First-principles data

According to r2SCAN+rVV10, K substituting for Bi (K$_{\mathrm{Bi}}$) (site 2 of 2) in triclinic BiTaO$_4$ (1 of 4 replaced) has a theoretical largest eigenvalue gap in the neighborhood of the Fermi level of 2.252 eV and a theoretical electronic gap between occupied and empty levels of 0.669 eV. In the lab, undoped BiTaO4 (P-1) shows a band gap of 2.77 eV (powder, UV-visible diffuse reflectance).
According to r2SCAN0, S substituting for Te in Be3ZnTe4 (space group P-43m) (1 in 32) has a theoretical largest eigenvalue gap in the neighborhood of the Fermi level of 3.554 eV and a theoretical electronic gap between occupied and empty levels of 3.554 eV.
According to HSE06, Lu substituting for Mo (Lu$_{\mathrm{Mo}}$) in ε-MoO$_3$ (1 of 8 replaced) has a theoretical largest eigenvalue gap in the neighborhood of the Fermi level of 2.280 eV, a theoretical electronic gap between occupied and empty levels of 2.280 eV, a total magnetization of the cell of 3 μ_B and a maximum local spin moment of 1.562 μ_B. When undoped MoO3 (orthorhombic alpha-MoO3, Pnma) is measured, the band gap is 3.2 eV.
According to HSE06, Mn substituting for Si (Mn$_{\mathrm{Si}}$) (site 1 of 2) in α-Si$_3$N$_4$ (space group #159) (1 of 24 replaced) has a theoretical largest eigenvalue gap in the neighborhood of the Fermi level of 1.983 eV, a theoretical electronic gap between occupied and empty levels of 1.983 eV, a total magnetization of the cell of 3 μ_B and a maximum local spin moment of 2.632 μ_B. In experiments on undoped Si3N4 (P31c), the optical gap is 5.6 eV (powder, diffuse reflectance edge).
According to RS-DDH, Sb substituting for Se (site 1 of 2) in Ag2B2SSe3 (space group C2) (1 in 12) has a theoretical largest eigenvalue gap in the neighborhood of the Fermi level of 0.983 eV, a theoretical electronic gap between occupied and empty levels of 0.681 eV, a total magnetization of the cell of 1 μ_B and a maximum local spin moment of 0.408 μ_B.
According to DD-RSH-CAM, I substituting for Cl (I$_{\mathrm{Cl}}$) in PbCO$_2$Cl (space group #12) (1 of 8 replaced) has a theoretical largest eigenvalue gap in the neighborhood of the Fermi level of 5.165 eV and a theoretical electronic gap between occupied and empty levels of 5.165 eV.
According to r2SCAN50+SOC, Te substituting for S (site 1 of 2) in Cu2CdSiS3Se (space group Cm) (1 in 12) has a theoretical largest eigenvalue gap in the neighborhood of the Fermi level of 4.435 eV and a theoretical electronic gap between occupied and empty levels of 4.435 eV.
At the PBEsol level, Ag substituting for Cd (site 1 of 2) in Mg2BeCdS4 (space group R3m) (1 in 6) (remark: doubtful: the moment doesn't fit the electron count, so bands are partly filled on this k-mesh) shows a theoretical largest eigenvalue gap in the neighborhood of the Fermi level of 1.834 eV and a theoretical electronic gap between occupied and empty levels of 0.000 eV.
At the HSE06 level, Te substituting for Se (Te$_{\mathrm{Se}}$) in Mg$_2$ZnSSe$_2$ (space group #36) (1 of 16 replaced) shows a theoretical largest eigenvalue gap in the neighborhood of the Fermi level of 3.399 eV and a theoretical electronic gap between occupied and empty levels of 3.399 eV.
At the HSE06 level, CoPS (space group #29) shows a theoretical largest eigenvalue gap in the neighborhood of the Fermi level of 2.089 eV and a theoretical electronic gap between occupied and empty levels of 2.089 eV. As measured, CoPS (pyrite-type derivative, tetragonal) has a band gap of 0.4 eV (298 K).
According to HSE06, P substituting for N (P$_{\mathrm{N}}$) (6-fold site) in BaHfN$_2$ (space group #129) (1 of 16 replaced) has a theoretical largest eigenvalue gap in the neighborhood of the Fermi level of 2.022 eV and a theoretical electronic gap between occupied and empty levels of 2.022 eV. As measured, undoped BaHfN2 (P4/nmm) has a band gap of 2.17 eV (polycrystal, optical absorption edge).
According to M06-2X, SnGe7Si4 (space group Pm) has a theoretical largest eigenvalue gap in the neighborhood of the Fermi level of 2.789 eV and a theoretical electronic gap between occupied and empty levels of 2.789 eV.